{"compound": "NaAg2SeCl8", "space_group": "P2/m", "method": "r2SCAN+rVV10", "net spin moment [Bohr magnetons per atom]": 0.0}
{"compound": "ZnAu4Sc2La", "space_group": "R-3m", "method": "r²SCAN", "ρλ product along the least favorable axis [×10⁻¹⁶ Ω m²]": 19.7}
{"compound": "Na4(SeO4)2·3H2O", "space_group": "Fdd2", "method": "r²SCAN", "B/G ratio": 1.82, "speed of sound (longitudinal) [km/s]": 4.58, "transverse wave speed cT [km/s]": 2.58, "mean sound speed [km/s]": 2.87, "θD [K]": 383, "κ_min [W/(m·K)]": 1.1}
{"compound": "Al2FeI8", "space_group": "C2/m", "method": "r2SCAN+U+rVV10", "energy above the convex hull [meV per atom]": 0.0, "crystal density [g cm⁻³]": 4.41, "spin-orbit-corrected formation energy per atom [eV per atom]": -0.639}
{"compound": "Zn2Ir2Ba", "space_group": "I4/mmm", "method": "r²SCAN", "free-carrier plasma frequency [eV]": 2.32, "Fermi velocity vF (rms) [×10⁵ m/s]": 4.57, "bulk resistivity × electron mean free path [×10⁻¹⁶ Ω m²]": 44.6, "lowest plasma frequency ωp [eV]": 1.87, "largest principal value of ωp [eV]": 3.03, "ρ0λ along the best axis [×10⁻¹⁶ Ω m²]": 26.6}
{"compound": "Ga12PtY4", "space_group": "Im-3m", "method": "r²SCAN", "nearest-neighbour bond length d(Pt–Ga) [angstrom]": 2.56, "closest Ga–Ga contact distance [angstrom]": 2.75, "nearest-neighbour bond length d(Y–Ga) [angstrom]": 3.03}
{"compound": "Mn(C3H6O)2(SCN)2", "space_group": "P-1", "method": "r2SCAN+rVV10", "EFG tensor eigenvalue Vzz for N [×10²¹ V/m²]": -3.08, "asymmetry parameter of the electric field gradient at N": 0.24, "magnitude of the N quadrupole coupling constant [MHz]": 1.52, "maximum nitrogen nuclear quadrupole resonance (NQR) frequency [MHz]": 1.23, "EFG tensor eigenvalue Vzz for Mn [×10²¹ V/m²]": -8.13, "asymmetry parameter of the electric field gradient at Mn": 0.40}
{"compound": "MgMn2C", "space_group": "P63/mmc", "method": "r²SCAN", "magnitude of the Mn quadrupole coupling constant [MHz]": 6.07, "maximum manganese nuclear quadrupole resonance (NQR) frequency [MHz]": 1.82, "EFG tensor eigenvalue Vzz for C [×10²¹ V/m²]": 0.47, "asymmetry parameter of the electric field gradient at C": 0.00}
{"compound": "CuPt2Ge4", "space_group": "R-3m", "method": "r²SCAN", "4p orbital population per Ge atom (occupied states)": 2.6, "centroid of the occupied Ge 4p PDOS (EF = 0) [eV]": -3.98}
{"compound": "rutile CuF2", "space_group": "P42/mnm", "lab value": "CuF2 (P21/c): volume 11.45 Å³/atom (diffraction)", "method": "r2SCAN+U", "atomic volume [Å^3/atom]": 11}
{"compound": "SnCuNd", "space_group": "P63mc", "method": "r²SCAN", "5d orbital population per Nd atom (occupied states)": 2.3, "centroid of the occupied Nd 5d PDOS (EF = 0) [eV]": -2.42, "3d orbital population per Cu atom (occupied states)": 9.7, "centroid of the occupied Cu 3d PDOS (EF = 0) [eV]": -3.20, "5s orbital population per Sn atom (occupied states)": 1.4, "centroid of the occupied Sn 5s PDOS (EF = 0) [eV]": -7.77}
{"compound": "Cu4Ni15Nb", "space_group": "P4/mmm", "method": "r²SCAN", "4d orbital population per Nb atom (occupied states)": 4.4, "centroid of the occupied Nb 4d PDOS (EF = 0) [eV]": -3.57, "3d orbital population per Ni atom (occupied states)": 8.8, "centroid of the occupied Ni 3d PDOS (EF = 0) [eV]": -2.01, "3d orbital population per Cu atom (occupied states)": 9.7, "centroid of the occupied Cu 3d PDOS (EF = 0) [eV]": -3.02}
{"compound": "V4O3F9", "space_group": "P1", "method": "HSE06", "largest absolute integrated magnetization in any V atomic sphere [Bohr magnetons]": 1.43, "largest absolute integrated magnetization in any O atomic sphere [Bohr magnetons]": 0.18}
{"compound": "CuNiFe2", "space_group": "Pmmm", "method": "r²SCAN", "elastic stiffness constant C44 [GPa]": 110, "elastic stiffness constant C55 [GPa]": 25.7, "elastic stiffness constant C66 [GPa]": 115}
{"compound": "SnCoCaO4", "space_group": "Imma", "method": "r2SCAN+U", "largest on-site spin moment (sphere-integrated) [Bohr magnetons]": 2.63, "E(best non-AM order) − E(best AM order) [meV per magnetic atom]": -2.5}
{"compound": "PdNi2Te6", "space_group": "P-31m", "method": "r2SCAN+rVV10", "3d orbital population per Ni atom (occupied states)": 8.8, "centroid of the occupied Ni 3d PDOS (EF = 0) [eV]": -2.52, "4d orbital population per Pd atom (occupied states)": 9.1, "centroid of the occupied Pd 4d PDOS (EF = 0) [eV]": -3.87, "5s orbital population per Te atom (occupied states)": 1.9, "centroid of the occupied Te 5s PDOS (EF = 0) [eV]": -11.77}
{"compound": "LiAgSO4", "space_group": "I-4", "method": "r²SCAN", "electron DOS mass mde [m0]": 0.62, "effective DOS Nc (T = 300 K) [cm⁻³]": 1.2e+19, "energy difference between the first and second conduction bands [eV]": 4.44, "hole eff. mass [m0]": 8.4, "mdh* [m0]": 11, "NV (300 K) [cm⁻³]": 9.5e+20}
{"compound": "MnO2", "space_group": "Pbcn", "lab value": "MnO2 (phase not stated): Curie-Weiss temperature -480 K", "method": "r2SCAN+U", "ΘCW [K]": -63}
{"compound": "C20H40CuN6O6", "space_group": "P-1", "method": "r2SCAN+rVV10 shifted to the HSE06 gap", "photon energy at which the direct absorption coefficient reaches 1 μm⁻¹ [eV]": 5.07, "computed absorption onset energy minus bandgap [eV]": 1.45, "photon energy at which the direct absorption coefficient reaches 10 μm⁻¹ [eV]": 5.95, "α at 589 nm (direct transitions only) [per μm]": 0.00, "ideal solar cell efficiency for a 0.5 μm thick absorber with direct absorption only [%]": 0.0}
{"compound": "ZnMgO2", "space_group": "Pna21", "method": "r²SCAN", "splitting of the top two valence bands [eV]": 0.00}
{"compound": "BiIn4Mg5", "space_group": "P4/mmm", "method": "r²SCAN", "imaginary part of the interband dielectric function at 0.5 eV": 158, "imaginary part of the interband dielectric function at 0.75 eV": 45, "imaginary part of the interband dielectric function at 1 eV": 18, "imaginary part of the interband dielectric function at 1.25 eV": 11, "imaginary part of the interband dielectric function at 1.5 eV": 8.3, "imaginary part of the interband dielectric function at 2 eV": 15}
{"compound": "C6H15F4NS", "space_group": "P-1", "method": "r2SCAN + SOC", "valence-band spin-splitting energy [meV]": 0.00, "valence-band spin-splitting constant [eV Å]": 0.00, "CB spin splitting [meV]": 0.00, "spin-splitting coefficient αCB [eV Å]": 0.00}
{"compound": "CaLaBiO", "space_group": "P4/nmm", "method": "r2SCAN+rVV10", "ρλ product along the least favorable axis [×10⁻¹⁶ Ω m²]": 151}
{"compound": "Al2Pt2MgSc", "space_group": "P-3m1", "method": "r²SCAN", "ρλ product along the least favorable axis [×10⁻¹⁶ Ω m²]": 10.8}
{"compound": "RuSrPF", "space_group": "P4/nmm", "method": "r²SCAN", "mean Bader charge on strontium atoms [e]": 1.60, "mean Bader charge on ruthenium atoms [e]": -0.14, "mean Bader charge on phosphorus atoms [e]": -0.60, "mean Bader charge on fluorine atoms [e]": -0.87}
{"compound": "Cs3AsO3S", "space_group": "P21/m", "method": "r2SCAN+rVV10", "conduction-band effective mass [m0]": 0.46}
{"compound": "Rb2Cs2OCl2", "space_group": "I4/mmm", "method": "r2SCAN+rVV10", "5p orbital population per Cs atom (occupied states)": 5.9, "occupied Cs 5p band centre relative to the VBM [eV]": -9.62, "4p orbital population per Rb atom (occupied states)": 6.0, "occupied Rb 4p band centre relative to the VBM [eV]": -11.34, "2p orbital population per O atom (occupied states)": 5.5, "occupied O 2p band centre relative to the VBM [eV]": -0.58}
{"compound": "C17H14Cl2O3", "space_group": "P-1", "method": "r2SCAN+rVV10", "Bader volume averaged over C sites [Å3]": 9.6, "Bader volume averaged over H sites [Å3]": 6.0, "Bader volume averaged over O sites [Å3]": 15.4, "Bader volume averaged over Cl sites [Å3]": 30.0}
{"compound": "Sr4GeN4", "space_group": "P21/c", "method": "r²SCAN", "4s orbital population per Ge atom (occupied states)": 1.0, "occupied Ge 4s band centre relative to the VBM [eV]": -9.08, "4p orbital population per Ge atom (occupied states)": 1.3, "occupied Ge 4p band centre relative to the VBM [eV]": -2.82, "2p orbital population per N atom (occupied states)": 4.6, "occupied N 2p band centre relative to the VBM [eV]": -1.20}
{"compound": "Ni4MgLa2Si3", "space_group": "P-4m2", "method": "r²SCAN", "magnitude of the Mg quadrupole coupling constant [MHz]": 6.28, "maximum magnesium nuclear quadrupole resonance (NQR) frequency [MHz]": 1.88}
{"compound": "Rb3AsF6", "space_group": "R3", "method": "r2SCAN shifted to the HSE06 gap", "RI at 589 nm (polarization ⊥ c)": 1.54, "c-axis refractive index at 589 nm": 1.50}
{"compound": "CdNa3Rb3Br8", "space_group": "R-3m", "method": "r2SCAN+rVV10", "electron DOS mass mde [m0]": 0.46, "effective DOS Nc (T = 300 K) [cm⁻³]": 7.9e+18, "energy difference between the first and second conduction bands [eV]": 1.55, "hole eff. mass [m0]": 4.4, "mdh* [m0]": 9.1, "NV (300 K) [cm⁻³]": 6.9e+20}